- strontium europium magnesium antimonide (SrEuMg4Sb4) (P2/m, #10): PBEsol+U hole eff. mass (directional harmonic avg.) 0.198 mₑ, max. atomic spin moment m_s 6.752 μB
- chromium iron oxide (CrFeO3) (R3c, #161), biaxial ε_∥ = -1%, (0001) plane: SevenNet-0 (machine-learned potential) V/N 10 Å^3/atom
- SnHfGe2 (R3m): DFT (PBEsol) density of states N(E) averaged over approximately E_F ± 0.2 eV 0.181 states/eV per atom, mean Fermi speed 2.829 10⁵ m/s
- PtNiGeSi (Pmc21, #26), biaxial ε_∥ = +0.5%, (001) plane: DFT (PBEsol) density of states N(E) averaged over approximately E_F ± 0.2 eV 0.262 states/eV per atom, strain energy 0.550 meV per atom, mean biaxial stress (tension positive) 1.188 GPa
- In3GaSe2S2 (P3m1, #156): PET-OMat-S+D3(BJ) (machine-learned potential) (remark: without LO-TO splitting) highest-frequency Γ mode without LO–TO splitting 281 cm^-1
- B1 LaN, biaxial ε_∥ = +1%, (001) plane: PBEsol+SOC strain energy 2.350 meV per atom, mean biaxial stress (tension positive) 2.200 GPa
- hafnium zirconium oxide (HfZr3O8) (P-4m2, #115), +3.6% strain applied along the [001] axis: DFT (PBEsol) calculated smallest direct gap 4.164 eV
- Al3As2Sb (P3m1): DFT (PBE) hole eff. mass (directional harmonic avg.) 0.217 mₑ, G_VRH 35.06 GPa, E_Hill 87.93 GPa, second-order elastic constant C11 111.5 GPa, second-order elastic constant C12 35.50 GPa
- MgZnO2 (Pmmn), +3.6% uniaxial strain along [001], other dimensions held: DFT (PBE) electron effective mass 0.24 mₑ
- In2GaAlO6 (P-6m2): GW (G0W0 from PBEsol) calculated band-gap energy 3.8 eV
- BiSbTe3, two-dimensional crystal: DFT (PBEsol) calculated smallest direct gap 1.022 eV
- Sn4C3Ge (P3m1, #156), biaxial ε_∥ = -1.5%, (11-20) plane: DFT (PBEsol) cell parameter a 3.642 angstrom, c-axis length 12.49 angstrom, density ρ 6.648 g/cc, mean distance to the closest neighbouring atom 2.226 angstrom, shortest center-to-vertex distance in the C coordination polyhedron 2.173 angstrom, longest C–X distance (X = first-shell neighbor) 2.227 angstrom
- intermetallic PtFe2 (P-3m1, #164): DFT (PBE) (remark: doubtful) mean distance to the closest neighbouring atom 2.528 angstrom
- Ba2ZrOsO6 (Fm-3m), at 1.5 GPa: DFT (PBEsol) net magnetic moment μ 0.2 μ_B/atom
- MgGeN2 (P-6m2, #187): DFT (PBEsol) (remark: doubtful) density of states N(E) averaged over approximately E_F ± 0.2 eV 0.070 states/eV per atom
- hafnium tantalum silicide (HfTa3Si8) (Amm2, #38): DFT (PBEsol) density of states N(E) averaged over approximately E_F ± 0.4 eV 0.423 states/eV per atom
- MnSbO3 (C2/c, #15), ferromagnetic configuration: DFT (PBE) cell parameter a 9.504 angstrom, b-axis lattice constant 5.790 angstrom, c-axis length 9.871 angstrom, density ρ 5.775 g/cc, mean distance to the closest neighbouring atom 1.990 angstrom, ∠(a, c) of the conventional cell 107.9 °
- α-AgF2, -3% strain applied along the [100] axis: r²SCAN+D3(BJ) cell parameter a 5.042 angstrom, b-axis lattice constant 5.699 angstrom, density ρ 5.963 g/cc, mean distance to the closest neighbouring atom 2.086 angstrom, shortest center-to-vertex distance in the F coordination polyhedron 2.086 angstrom, longest F–X distance (X = first-shell neighbor) 2.090 angstrom [measured: AgF2 (Pbca): a = 5.073, b = 5.529, c = 5.813 Å (diffraction, on the paper's own axes); unstrained AgF2 (Pbca): density = 5.942 g/cm³ (293 K)]
- calcium zinc bromide (CaZnBr4), two-dimensional crystal: DFT (PBE) electron affinity 3.8 eV
- AgNi (P4/mmm), -1.2% uniaxial strain along [001]: DFT (PBEsol) average lateral strain 0.512 %
- thallium indium scandium fluoride (Tl2InScF6) (Fm-3m, #225): DFT (PBEsol) cell parameter a 9.050 angstrom, density ρ 6.116 g/cc, mean distance to the closest neighbouring atom 2.301 angstrom
- Cs2SeBr3I3 (R3m): DFT (PBE) (remark: doubtful: it includes the strain energy of another functional's geometry) formation energy from the elements -0.9 eV atom⁻¹
- WC-type MoN (P-6m2, #187): DFT (PBE) density ρ 8.954 g/cc, mean distance to the closest neighbouring atom 2.188 angstrom, cell parameter a 2.873 angstrom, c-axis length 2.852 angstrom, ⟨d⟩ from the Mo site to its 6 NNs 2.188 angstrom [measured: a = 2.86, c = 2.804 Å (WC type); MoN (phase not stated): density = 9180 kg/m³]
- LaBiGa2O6 (P4/mmm): DFT (PBEsol) formation energy from the elements -2.0 eV atom⁻¹